When LaScAl2O6 [P4/mmm] (sheared by +2.25% between the [100] and [001] axes) is calculated with GGA-PBEsol, the calculated smallest direct gap is 2.195 eV.
We ran GAM on CsAg2TlSe2 [P-3m1] and found that its calculated smallest direct gap is 0.321 eV.
We ran rev-vdW-DF2 on GaB3N4 [Imm2] (at 4 GPa) and found that its calculated smallest direct gap is 2.015 eV.
When Ba9Ge4O [I4/m] is calculated with optPBE-vdW (remark: doubtful: the gap is so narrow that the bands may be crossed or inverted), the calculated smallest direct gap is 0.251 eV.
When GaBN2 [Aem2] is calculated with PBE0, the calculated smallest direct gap is 5.421 eV.
When ZrTiO4 [P-421m] (+1% uniaxial strain along [001]) is calculated with RS-DDH, the calculated smallest direct gap is 3.969 eV. In experiments on unstrained ZrTiO4 (alloy, Pbcn), the band gap is 3.65 eV (diffuse reflectance at room temperature).
When InGa7Se5S3 [P3m1] is calculated with LDA, the calculated smallest direct gap is 0.862 eV.
When Ga2Al4P3Sb3 [P-4m2] (-3.6% biaxial strain in the (001) plane, other dimensions held) is calculated with GGA-PBEsol, the calculated smallest direct gap is 0.390 eV.
When PbCd2ZnSe4 [Pm] is calculated with GW (G₀W₀@r2SCAN), the calculated smallest direct gap is 2.085 eV.
We ran HSE on In3Al2Sb3As2 [Cm] and found that its calculated smallest direct gap is 0.744 eV and its median photon energy of the optical transitions is 3.933 eV.
We ran HSE06+D3(BJ) on C3H6N10O3 [P1] (at 2 GPa) and found that its calculated smallest direct gap is 2.523 eV.
When KInSe2 [R-3m] (in the AgInSe2 lattice) is calculated with PBEsol+D3(BJ), the calculated smallest direct gap is 1.725 eV. Experimentally, KInSe2 (C2/c) has an optical gap of 2.71 eV (at an unstated temperature, from a Tauc plot of absorption, on a film).
When double perovskite barium indium niobate is calculated with GGA-PBEsol, the calculated smallest direct gap is 3.682 eV.
We ran revTPSS on AgCuBi2O2S2 [P-4m2] and found that its calculated smallest direct gap is 0.708 eV.
We ran r2SCAN+rVV10 on NaNCO [Cm] (in the AgNCO lattice) and found that its calculated smallest direct gap is 4.875 eV.
When Ca2Hf2ZrO8 [C2/m] is calculated with HSE, the calculated smallest direct gap is 5.747 eV.
We ran HSE on Na2AgTl3S6 [C2/m] ((001)-plane biaxial strain: +1.5%) and found that its calculated smallest direct gap is 1.047 eV, its E(ε) − E(0) is 3.137 meV atom⁻¹ and its direction-averaged in-plane stress σip (positive for tension) is 1.520 GPa.
When HgGaBr4 [P-1] (ε_biax = +4.5% in the (001) plane, all other strains zero) is calculated with rev-vdW-DF2, the calculated smallest direct gap is 2.263 eV.
We ran HSE on Pb3Cd2S5 [R3m] and found that its calculated smallest direct gap is 1.720 eV.
We ran revM11 on K3TaSeTe3 [R3m] (-1% uniaxial strain along [0001]) and found that its calculated smallest direct gap is 6.294 eV.
When AgInSe2 (silver indium diselenide) [P4_2/m] is calculated with GGA-PBEsol (remark: doubtful: it relaxed to a cell whose proportions differ from the given one's by over 8%), the calculated smallest direct gap is 2.458 eV. As measured, AgInSe2 (chalcopyrite, I-42d) has a band gap of 1.25 eV.
We ran M06-HF on La2Y3ScO9 [P3m1] and found that its calculated smallest direct gap is 12.00 eV.
We ran HSE12s on Ba2TiSnS6 [P4mm] and found that its calculated smallest direct gap is 0.650 eV.
When InAl3P2As2 [R3m] is calculated with PBEsol0, the calculated smallest direct gap is 3.268 eV.